{"compound": "beta-Fe2PO5", "space_group": "I41/amd, #141", "system": "+0.5% [110] uniaxial strain", "method": "r²SCAN", "total magnetic moment per atom [μ_B/atom]": 0.00}
{"compound": "L12 FeNi3", "space_group": "Pm-3m", "system": "+1.5% uniaxial strain along [111], other dimensions held", "method": "GGA-PBEsol", "total magnetic moment per atom [μ_B/atom]": 1.20, "observed": "unstrained Fe0.25Ni0.75 (Pm-3m): saturation moment per atom 1.22 μB (single crystal, 300 K, atomically ordered, volume magnetization)"}
{"compound": "GaCrF5", "space_group": "Immm, #71", "method": "LAK", "total magnetic moment per atom [μ_B/atom]": 0.57}
{"compound": "ReMoW2Se8", "space_group": "P3m1, #156", "system": "-0.75% (10-10) biaxial strain", "method": "PBE+D3(BJ)", "total magnetic moment per atom [μ_B/atom]": 0.00}
{"compound": "Ni5Pt4Fe2Mn", "space_group": "Pmm2, #25", "method": "LDA", "total magnetic moment per atom [μ_B/atom]": 1.13}
{"compound": "Al4GaNiMn2", "space_group": "Pmmm, #47", "method": "LDA", "total magnetic moment per atom [μ_B/atom]": 0.63}
{"compound": "SnPdRhFe", "space_group": "F-43m, #216", "system": "pressure: 15 GPa", "method": "GGA-PBE", "total magnetic moment per atom [μ_B/atom]": 0.81}
{"compound": "cubic perovskite CoSrO3", "method": "GGA-PBE", "total magnetic moment per atom [μ_B/atom]": 0.49, "observed": "saturation moment per atom 0.5 μB (cubic perovskite)"}
{"compound": "PbCdMnFe", "space_group": "P4mm, #99", "system": "pressure: 4.5 GPa", "method": "WC", "total magnetic moment per atom [μ_B/atom]": 1.43}
{"compound": "VMn2SbTe5", "system": "two-dimensional (2D) nanosheet, ε_biax = +3% in plane", "method": "GGA-PBE", "total magnetic moment per atom [μ_B/atom]": 1.29}
{"compound": "NiAs-type CrTe", "system": "shear strain of +1.5% between the [11-20] and [0001] directions", "method": "GGA-PBE", "total magnetic moment per atom [μ_B/atom]": 1.92, "observed": "unstrained CrTe (NiAs type, P63/mmc): saturation moment per atom 1.23 μB"}
{"compound": "FeNi", "space_group": "R-3m, #166", "method": "PW91", "total magnetic moment per atom [μ_B/atom]": 1.60, "observed": "Fe0.5Ni0.5 (alloy, Fm-3m): saturation moment per atom 1.65 μB (magnetisation)"}
{"compound": "D019 MoCo3", "space_group": "P63/mmc", "method": "r²SCAN", "total magnetic moment per atom [μ_B/atom]": 0.49}
{"compound": "GdB6", "space_group": "Pm-3m", "method": "r²SCAN", "total magnetic moment per atom [μ_B/atom]": 0.99}
{"compound": "SnAgCoMn", "space_group": "F-43m, #216", "method": "WC", "total magnetic moment per atom [μ_B/atom]": 1.04}
{"compound": "NbTiN2", "space_group": "P-6m2, #187", "method": "GGA-PBE", "total magnetic moment per atom [μ_B/atom]": 0.19}
{"compound": "VCrS4", "space_group": "P2/m, #10", "system": "-2% (001) biaxial strain", "method": "PBE+D3(BJ)", "total magnetic moment per atom [μ_B/atom]": 0.25}
{"compound": "NiPtFe2", "space_group": "P3m1, #156", "method": "PW91", "total magnetic moment per atom [μ_B/atom]": 1.60}
{"compound": "B2 NiMn", "space_group": "Pm-3m", "system": "-1.5% uniaxial strain along [111]", "method": "revPBE", "total magnetic moment per atom [μ_B/atom]": 2.23}
{"compound": "NiCoHfSi2", "space_group": "F222, #22", "system": "I-4m2 ordering", "method": "GGA-PBEsol", "total magnetic moment per atom [μ_B/atom]": 0.15}
{"compound": "VHf3CN3", "space_group": "Amm2, #38", "method": "GGA-PBE", "total magnetic moment per atom [μ_B/atom]": 0.12}
{"compound": "CrCoAg2F7", "space_group": "Imma, #74", "method": "PBE+U", "total magnetic moment per atom [μ_B/atom]": 0.55}
{"compound": "SrCa2V2O7", "space_group": "Cmcm", "method": "PBE+U", "total magnetic moment per atom [μ_B/atom]": 0.00}
{"compound": "AlFe", "space_group": "Pm-3m, #221", "system": "+1.6% (001) biaxial strain", "method": "GGA-PBEsol", "total magnetic moment per atom [μ_B/atom]": 0.36}
{"compound": "wolframite-type WNiO4", "system": "AFM, alternating (001) planes", "method": "B3LYP", "total magnetic moment per atom [μ_B/atom]": 0.00}
{"compound": "ScYTi2O6", "space_group": "P3m1, #156", "method": "GGA-PBEsol", "total magnetic moment per atom [μ_B/atom]": 0.19}
{"compound": "LuFeO3", "space_group": "P63cm", "method": "GGA-PBE", "total magnetic moment per atom [μ_B/atom]": 0.83, "observed": "LuFeO3 (orthoferrite, Pnma): saturation moment per atom 0.0108 μB (in a saturating field, weak ferromagnetic moment of canted antiferromagnet)"}
{"compound": "calcite-type VBO3", "system": "+0.5% (0001) biaxial strain", "method": "revPBE", "total magnetic moment per atom [μ_B/atom]": 0.40, "observed": "unstrained VBO3 (R-3c): saturation moment per atom 0.362 μB (single crystal, static magnetisation)"}
{"compound": "Pb2Co2RuMn", "space_group": "P-3m1, #164", "system": "-0.75% [1-100] uniaxial strain", "method": "r²SCAN", "total magnetic moment per atom [μ_B/atom]": 1.05}
{"compound": "MnTe", "space_group": "P63/mmc, #194", "system": "pressure: 2 GPa", "method": "GGA-PBEsol", "total magnetic moment per atom [μ_B/atom]": 0.00}
{"compound": "Ru2SrGeO6", "space_group": "P4/mmm, #123", "system": "pressure: 2 GPa", "method": "r²SCAN", "remark": "doubtful", "total magnetic moment per atom [μ_B/atom]": 0.39}
{"compound": "FePdAs", "space_group": "P-62m", "method": "RPBE", "total magnetic moment per atom [μ_B/atom]": 0.91}